According to DFT-LDA, zinc-blende HgSe [F-43m] (+1.5% biaxial strain in the (001) plane, other dimensions held) (remark: without LO-TO splitting) has a highest-frequency Γ mode without LO–TO splitting of 124 cm^-1. Experiment gives unstrained HgSe (F-43m) a highest zone-centre phonon of 133 cm⁻¹ (90 K, Raman scattering). At the revPBE+D3(BJ) level, CaMgSeTe [R3m] (remark: without LO-TO splitting) shows a highest-frequency Γ mode without LO–TO splitting of 277 cm^-1. According to PET-OMat-S (machine-learned potential), MoOS [P4/nmm] (remark: without LO-TO splitting) has a highest-frequency Γ mode without LO–TO splitting of 647 cm^-1. According to PET-OMat-S+D3(BJ) (machine-learned potential), Mg3SeTe2 [P3m1] (remark: without LO-TO splitting) has a highest-frequency Γ mode without LO–TO splitting of 318 cm^-1. At the PET-OMat-S (machine-learned potential) level, Ni2AuSn [Fm-3m] (remark: without LO-TO splitting) shows a highest-frequency Γ mode without LO–TO splitting of 188 cm^-1. According to DFT (PBE), A-lanthana (+3% biaxial strain parallel to (0001)) (remark: without LO-TO splitting) has a highest-frequency Γ mode without LO–TO splitting of 423 cm^-1. Experiment gives unstrained La2O3 (P-3m1) a highest zone-centre phonon of 408 cm⁻¹ (single crystal, Raman spectroscopy). According to DFT (PBEsol), PbHg2STe2 [P3m1] (remark: without LO-TO splitting) has a highest-frequency Γ mode without LO–TO splitting of 165 cm^-1. At the r2SCAN meta-GGA level, MgIr2Si [Fm-3m] (remark: without LO-TO splitting) shows a highest-frequency Γ mode without LO–TO splitting of 382 cm^-1.